rigid-ion Morse (force field) run on β-quartz GeO2 finished: mean atomic volume = 17.1 Å³/atom [measured: GeO2 (P42/mnm): volume 9.21 Å³/atom (diffraction)]
DFT-PBEsol run on hexagonal Mo1 N1 (P63/mmc), neutral N vacancy, N-rich environment, 32 atoms per supercell finished: defect formation energy = 1.69 eV
DFT (LDA) run on monoclinic O7 Sc2 Si1 Ti1 (Cm) finished: E_f = -3.56 eV atom⁻¹
DFT-r2SCAN run on chalcopyrite CuAlS2 finished: computed VBM–CBM gap = 2.30 eV [measured: band gap 3.5 eV (chalcopyrite, direct)]
DFT-PBE run on tetragonal Hf1 Te8 W1 (P422) finished: lattice constant a = 6.605 Å, lattice parameter c = 7.012 Å, crystal density = 7.508 g/cm^3, mean NN distance = 2.870 Å, shortest nearest-neighbor distance = 2.860 Å
DFT (LDA) run on cubic B6 Y1 (Pm-3m), Zr replacing Y, 1 out of 4 finished: DOS within ~0.4 eV of E_F = 0.133 states/eV per atom
DFT-PBE run on trigonal Hf1 N3 Ti1 V1 (P3m1), (11-20)-oriented surface, slab thickness = 7.7 Å (remark: doubtful) finished: surface energy γ = 2.35 J/m2
DFT-PBEsol run on CsMnP (P4/nmm) finished: DOS within ~0.2 eV of E_F = 0.869 states/eV per atom, spin polarization near E_F = -51.82 %, maximum site-projected spin moment = 1.634 μ_B [measured: ordered moment 3.55 μB (powder, for Mn, 5 K, neutron diffraction)]
DFT-PBE run on Al2 S1 Se1, I replacing Se in a sheet, 1 out of 9 (remark: doubtful: the moment doesn't fit the electron count, so bands are partly filled on this k-mesh) finished: total spin moment per cell = 0.785 μ_B, maximum site-projected spin moment = 0.065 μ_B
DFT-PBEsol run on cubic Ag2O (Pn-3m), (111)-oriented surface, slab thickness = 8.1 Å finished: computed smallest valence-to-conduction band gap at the same k-point = 0.594 eV [measured: bulk Ag2O (Pn-3m): band gap 1.4 eV]
PW91 run on In2Ga2PAs3 (Cm), (010) surface, 4.1 Å film finished: electron affinity (EA) = 3.50 eV
DFT (LDA) run on orthorhombic Co1 Ni1 Si1 (Pnma), (100)-oriented surface, slab thickness = 9.8 Å (remark: doubtful: it includes the strain energy of another functional's geometry) finished: surface energy γ = 2.72 J/m2
DFT-PBEsol run on tetragonal Co1 Ni1 Si4 (P4/mmm), Fe replacing Co, 1 out of 4 finished: DOS within ~0.4 eV of E_F = 0.230 states/eV per atom
DFT-PBEsol run on orthorhombic Cd3 S1 Se1 Te1 (Imm2), (010)-oriented surface, slab thickness = 8.9 Å finished: computed VBM–CBM gap = 1.10 eV
PBE+D3(BJ) run on trigonal Ga1 In1 Se1 Te1 (P3m1) (remark: doubtful: the gap is so narrow that the bands may be inverted) finished: directionally averaged hole effective mass (harmonic mean) = 0.095 m₀
DFT-r2SCAN run on trigonal Al6 As3 N2 P1 (P31m), neutral P-on-N antisite defect, 36-atom cell, μ_i = μ_i(pure element) finished: defect formation energy = 0.60 eV
DFT-PBE run on rutile MoO2 (P42/mnm) finished: lattice constant a = 4.670 Å, lattice parameter c = 3.200 Å [measured: a = 4.847, c = 2.814 Å (diffraction)]
rSCAN run on B1 LiH, (110)-oriented surface, slab thickness = 4.2 Å finished: electron affinity (EA) = 1.24 eV
DFT-PBEsol run on rhombohedral Bi2 Ni1 Pd1 Y2 (R3m), Au replacing Ni, 1 out of 4 finished: substitution energy = 0.08 eV
PBE+D3(BJ) run on orthorhombic SiS2, P replacing S, 1 out of 24 finished: lattice constant a = 5.274 Å, cell parameter along the b axis = 9.706 Å, lattice parameter c = 5.526 Å, average distance from the dopant site to its 2 nearest neighbors = 2.236 Å, ΔV_atom/V_atom = -0.410 %
PET-OMat-S (machine-learned potential) run on MoWO6 (P4mm) finished: mean atomic volume = 14.3 Å³/atom
HSE06@PBE run on Au2ClBr (I41md), under -2.4% of biaxial strain in the (001) plane finished: computed largest energy gap near the Fermi level = 2.857 eV, computed energy gap between occupied and unoccupied states = 2.857 eV
PET-OMat-S (machine-learned potential) run on tetragonal Si1 Sn3 (P-4m2) finished: mean atomic volume = 32.2 Å³/atom
PBE+D3(BJ) run on tetragonal O2 Pb1 Sn1 (P4/nmm), nanosheet, 4-layer stack finished: E_vac − E_VBM = 3.38 eV